compound, symmetry, case, theory, remark, result, observed
ordered Cd0.5Mg0.5Se, No. 59, -, DFT-HSE06, -, computed minimum direct band gap 1.751 eV; median of the optical transition energies 5.332 eV, -
MoO3, No. 63, -, HISS, -, computed minimum direct band gap 2.441 eV, "MoO3 (orthorhombic alpha-MoO3, Pnma): smallest direct gap 3.2 eV (nanostructure, diffuse reflectance spectroscopy)"
Sr2SnO4, No. 14, +0.8% uniaxial strain along [010], PBE0, -, computed minimum direct band gap 4.798 eV, "unstrained Sr2SnO4 (Cmce): optical gap 4.6 eV (roughly, at an unstated temperature, by optical absorption)"
In2W3O12, Pbcn, +1.5% biaxial strain in the (001) plane, DD-RSH-CAM, -, computed minimum direct band gap 8.579 eV, -
monoclinic MgWO4, -, -1% uniaxial strain along [010], SCAN, -, computed minimum direct band gap 3.859 eV, "unstrained MgWO4 (wolframite, monoclinic, P2/c): band gap 4.06 eV"
SiSe2, No. 14, -, HSE06+D3(BJ), -, computed minimum direct band gap 3.295 eV, -
tetragonal WO3, P4/ncc, +2.4% uniaxial strain along [100], DFT-HSE06, -, computed minimum direct band gap 1.642 eV, "unstrained WO3 (P21/c): smallest direct gap 3.5 eV (direct optical gap, photoelectrochemical)"
Rb2CaMgSb2, P-4m2, on the lattice of Rb2CaMgBi2, DFT-HSE06, -, computed minimum direct band gap 1.644 eV; GH 10.91 GPa; aggregate Young's modulus Y (VRH) 26.53 GPa; second-order elastic constant C11 38.25 GPa; second-order elastic constant C12 5.91 GPa; second-order elastic constant C13 8.65 GPa, -
Ge2STe, R3m, +1.5% biaxial strain in the (0001) plane, optB86b-vdW, -, computed minimum direct band gap 0.528 eV, -
Ga2Se3, No. 169, -, GW (G₀W₀@r2SCAN), -, computed minimum direct band gap 2.277 eV, "Ga2Se3 (α, sphalerite, F-43m): smallest direct gap 2.1 eV"
ZrSnSSe3, No. 8, "+1.6% biaxial strain in the (100) plane, other dimensions held", HSE06+D3(BJ), doubtful, computed minimum direct band gap 0.593 eV, -
ScBiS3, No. 161, "+2% biaxial strain in the (0001) plane, other dimensions held", DFT-HSE06, -, computed minimum direct band gap 2.606 eV; E_strain 6.850 meV per atom; mean in-plane normal stress in the tension-positive convention 2.352 GPa, -
ZnMn2SnO6, No. 146, no spin, LC-ωPBE, doubtful, computed minimum direct band gap 7.317 eV, -
CsY5S8, C2/m, -2.4% biaxial strain in the (001) plane, DFT-HSE06, -, computed minimum direct band gap 3.138 eV, -
ScNbO4, No. 65, -1.6% uniaxial strain along [100], DFT-HSE06, -, computed minimum direct band gap 3.819 eV; hole effective mass (harmonic mean over directions) 1.857 mₑ, "ScNbO4 (P2/c): optical gap 4.8 eV (from a fit with excitons, not a Tauc plot, at room temperature, by diffuse reflectance, on a powder)"
Pb2Ti4O9F2, No. 12, +1% biaxial strain in the (010) plane, DFT-r2SCAN, -, computed minimum direct band gap 3.024 eV, -
coesite (SiO2), No. 15, -, DFT-HSE06, -, computed minimum direct band gap 7.841 eV, "SiO2 (P42/mnm): optical gap 8.75 eV (single crystal, 290 K, optical absorption threshold)"
ordered GaTe0.5Se0.5, No. 46, +1.5% biaxial strain in the (001) plane, evGW0@r2SCAN, -, computed minimum direct band gap 0.707 eV, "GaTe0.5Se0.5 (alloy, monoclinic, C2/m): band gap 1.8 eV (nanostructure, photoluminescence)"
Sc2ZnSnN4, No. 6, -, DFT-HSE06, -, computed minimum direct band gap 2.104 eV, -
In2PbZnCl6, No. 148, on the lattice of In2PbMnCl6, DFT-HSE06, -, computed minimum direct band gap 3.479 eV, -
Na5CuO2Te, No. 123, +1.2% shear strain between [100] and [001], DD-r2SCANH, -, computed minimum direct band gap 3.823 eV, -
Cs3RbOI2, No. 71, +2% biaxial strain in the (001) plane, PBE0, -, computed minimum direct band gap 2.738 eV, -
Cu2CdIn2Se5, No. 8, "+1.6% biaxial strain in the (001) plane, other dimensions held", PBE0, -, computed minimum direct band gap 1.173 eV, -
hexagonal La2O3, P-3m1, +3.6% shear strain between [0001] and [1-100], DFT-HSE06, -, computed minimum direct band gap 5.430 eV; E_strain 4.307 meV per atom; shear stress 2.340 GPa, "La2O3 (C-form, Ia-3): optical gap 5.6 eV (film, onset of strong absorption, UV absorption edge)"
AlVO4, No. 141, -, MS2, -, computed minimum direct band gap 3.099 eV, -
Rb2AgBiBr6, No. 225, +1% uniaxial strain along [111], HSE06@PBE, -, computed minimum direct band gap 3.250 eV, -
wolframite-type ScTaO4, P2/c, -, DFT-HSE06, -, computed minimum direct band gap 5.753 eV, -
ordered ScTa0.5Nb0.5O4, No. 30, -, DFT-r2SCAN, -, computed minimum direct band gap 3.514 eV, -
Mg2AsBiO6, R3, on the lattice of Mg2ScBiO6, HSEsol, -, computed minimum direct band gap 3.880 eV; hole effective mass (harmonic mean over directions) 2.151 mₑ, -
CH2As4, No. 1, -, HSE12s, -, computed minimum direct band gap 1.730 eV; hole effective mass (harmonic mean over directions) 0.843 mₑ, -
Ba2CdSe2F2, P-4m2, +3.6% shear strain between [100] and [001], DFT-HSE06, -, computed minimum direct band gap 2.892 eV; median of the optical transition energies 6.698 eV; E_strain 2.980 meV per atom; shear stress 1.055 GPa, -
Ca2SnO4, No. 55, -1.5% biaxial strain in the (010) plane, DFT-r2SCAN, -, computed minimum direct band gap 3.610 eV, unstrained Ca2SnO4 (Pbam): band gap 5.05 eV